PET-OMAD-S (machine-learned potential) predicts that ScAlTa2O8 (P2/m) has an atomic volume of 11 Å³/atom. r2SCAN+D4 predicts that OZn (R3m) has an atomic volume of 12 Å³/atom. Experimentally, OZn (P63mc) has a volume of 11.90 Å³/atom (293 K, diffraction). DFT-PBEsol predicts that Ag₄KRb₃Se₄ (I4mm) has an atomic volume of 27 Å³/atom. DFT-r2SCAN predicts that Mg₂Se₃Te₃Zn₄ (P3m1) has an atomic volume of 27 Å³/atom.